{"formula": "MgZn2-type Al2Hf", "xc": "r2SCAN", "cell volume per atom [Å3/atom]": 17.0}
{"formula": "L12 Pt3Lu", "xc": "vdW-DF-cx", "cell parameter a [Å]": 4.033, "experiment": "a = 4.027 Å (diffraction)"}